Calculated properties

## Sb₂Se₃ (C2/m, No. 12)
r²SCAN+D3(BJ)-ATM+SOC results
volume: 27 Å³/atom
experimental value: Sb2Se3 (Pnma): volume 26.92 Å³/atom (diffraction)

## CoN (F4̄3m, No. 216), P = 12 GPa
vdW-DF results
volume: 10 Å³/atom

## NbPtAl₂ (P4/mmm, No. 123)
PBEsol results
θ_D from elastic constants: 326.1 K

## ordered Mg₀.₇₅Hg₀.₂₅S (P4̄3m, No. 215)
LDA results
elastic constant C44: 24.66 GPa
Voigt-Reuss-Hill Poisson ratio ν_VRH: 0.378
polycrystalline longitudinal sound velocity: 4.829 km s⁻¹
transverse wave speed c_T in a polycrystalline solid: 2.136 km s⁻¹
θ_D from elastic constants: 252.8 K

## ordered Ge₀.₂₅Si₀.₇₅ (P2/m, No. 10)
HSE06 results
computed band-gap energy: 0.8 eV

## ordered Sn₀.₂₅Si₀.₇₅ (Pmmn, No. 59), -1.5% [010] uniaxial strain
WC results
computed minimum direct band gap: 0.311 eV

## IrGe₂ (I4/mcm, No. 140)
HISS+SOC results
minimum optical phonon frequency ω_min at the Γ point (imaginary modes negative): 76.28 cm⁻¹

## Pt₈AgAu (P2/m, No. 10)
r2SCAN results
bulk modulus K: 236 GPa

## Cu2SnTe3 (Imm2)
r2SCAN results
remark: without LO-TO splitting
maximum zone-center phonon frequency (no LO-TO splitting): 185 cm⁻¹

## NbRh2Hg (I4/mmm), +2% biaxial strain in the (001) plane
BEEF-vdW results
volume: 17 Å³/atom

## InSbTeO₆ (P312, No. 149)
HSE06 results
remark: without LO-TO splitting
maximum zone-center phonon frequency (no LO-TO splitting): 698 cm⁻¹

## L12 PtFe₃
r2SCAN results
volume: 13 Å³/atom
experimental value: volume 12.97 Å³/atom (diffraction)

## CrRh₂ (C2/m, No. 12)
vdW-DF-cx results
density of electronic states g(E) within roughly 0.4 eV on either side of the Fermi level: 1.170 states/eV per atom
highest spin moment of any atom: 1.154 μB

## SrBi₂In₂O₇ (R32, No. 155)
r2SCAN results
computed minimum direct band gap: 3.401 eV

## MgPb₂SnTe₄ (C2/m, No. 12)
PET-OMat-S (machine-learned potential) results
minimum optical phonon frequency ω_min at the Γ point (imaginary modes negative): 35.82 cm⁻¹

## ordered In₀.₂₅Ga₀.₂₅Al₀.₅Sb (C2/m, No. 12)
r2SCAN results
transverse wave speed c_T in a polycrystalline solid: 1.773 km s⁻¹
θ_D from elastic constants: 203.8 K

## GaAlBNAs₂ (Cm, No. 8)
WC results
density of electronic states g(E) within roughly 0.4 eV on either side of the Fermi level: 0.075 states/eV per atom

## InGa₂Al₃Sb₆ (P3m1, No. 156), +1% (112̄0) biaxial strain
r²SCAN+SOC results
volume: 31 Å³/atom

## TaWRu (Amm2, No. 38)
PBEsol results
formation energy from the elements: -0.1 eV/atom

## A15 V₃Au, +0.8% (110) biaxial strain
HSE06 results
density of electronic states g(E) within roughly 0.2 eV on either side of the Fermi level: 0.763 states/eV per atom
strain energy: 2.133 meV atom⁻¹
average in-plane normal stress (+ tensile, − compressive): 3.030 GPa

## ordered ZrVSn₀.₅Ge₀.₅ (Imma, No. 74)
PBEsol results
average distance from Ge to its 9 nearest neighbors: 2.721 Å

## CsK2Bi (Fm-3m)
PET-OMAD-S (machine-learned potential) results
bulk modulus K: 12 GPa

## InAlGa2As4 (Amm2)
HSE06 results
average distance from Ga to its 4 nearest neighbors: 2.478 Å

## ordered Hf₀.₂₅Zr₀.₂₅Ti₀.₅TaGe (Amm2, No. 38), P = 4 GPa
r2SCAN results
lattice parameter a: 5.372 Å
unit-cell edge length b: 5.372 Å
cell parameter along the c axis: 14.44 Å
density: 11.00 g/cm^3
mean nearest-neighbour (NN) spacing: 2.684 Å
min. Ge–1NN distance: 2.667 Å